First-principles data

Within r2SCAN, the iron cobalt silicide Fe4Co4Si3 in #119 is found to have a K0 of 222 GPa.

Within r2SCAN, the Mg-Mn-Ni-Ga compound Mg2MnNi2Ga in #5 is found to have a K0 of 94 GPa.

Within r2SCAN, Mg2Ge2O4(O2) in C2 is found to have a K0 of 71 GPa. Measurements on Mg2Ge2O4(O2) (ilmenite, R-3) find a bulk modulus of 195 GPa.

the iron nickel germanide FeNi2Ge3 in #62 was studied in PBEsol, where its K0 equals 158 GPa.

Na3La9Gd4Ru4I20 in #1 was studied in r2SCAN, where its K0 equals 16 GPa.

the thorium manganese carbide ThMn4C4 in #87 was studied in r2SCAN, where its K0 equals 170 GPa.

Within r2SCAN, the Ce-Re-Os compound Ce2ReOs3 in #194 is found to have a K0 of 215 GPa.

the Fe-Rh-Ir compound Fe4Rh3Ir9 in #123 was studied in r2SCAN, where its K0 equals 289 GPa.